Computed values

Compound; Symmetry; Case; Method; Volume [Å³ per atom]; observed
GaSiSrZn₂; I4mm; +0.8% axial strain in the [100] direction; PBEsol; 19.0; -
Cu4As; I4/m; -2.4% uniaxial strain along [110]; SOGGA11; 13.5; -
ramsdellite TiO2; Pnma; -1.2% biaxial strain in the (100) plane; HSE06; 11.2; unstrained TiO2 (Pnma): volume = 11.43 Å³/atom (diffraction)
D019 Fe3Ga; P63/mmc; +1.6% biaxial strain in the (10-10) plane; r2SCAN; 12.2; unstrained Fe3Ga (Pm-3m): volume = 12.45 Å³/atom (diffraction)
B₃N₄Sc; P4̄m2; -; PBEsol; 7.5; -
Al₂HfTa; Cmmm; -; HSE06; 17.6; -
GaSScSe₂TeZn; P1; -; MS1; 28.0; -
GeS2; P3121; -; optB88-vdW; 23.4; GeS2 (I-42d): volume = 22.88 Å³/atom (diffraction)
BHfNi₂Rh₃Ti₂; Amm2; -; MACE-MPA-0 (machine-learned potential); 13.4; -
BiMgTl; F4̄3m; -; PET-OMat-S (machine-learned potential); 31.1; -
chalcopyrite copper aluminium disulphide; -; +2% axial strain in the [001] direction; PET-MAD-S 1.6 (machine-learned potential); 18.4; unstrained CuAlS2 (I-42d): volume = 18.38 Å³/atom (diffraction)
AgCuV₂; P4mm; -; rev-vdW-DF2; 14.2; -
ordered HfSe₁.₅Te₀.₅; Cm; at 2 GPa; rVV10; 25.9; -
GaAl2BAs4; P3m1; -; PET-MAD-S 1.6 (machine-learned potential); 20.6; -
palladium ditelluride (PdTe₂); Pa3̄; -; r2SCAN; 24.7; PdTe2 (P-3m1): volume = 23.90 Å³/atom (113 K, diffraction)
indium monophosphide (InP); P6₃/mmc; at 2 GPa; r2SCAN+rVV10; 20.4; InP (F-43m) at ambient pressure: volume = 25.27 Å³/atom (diffraction)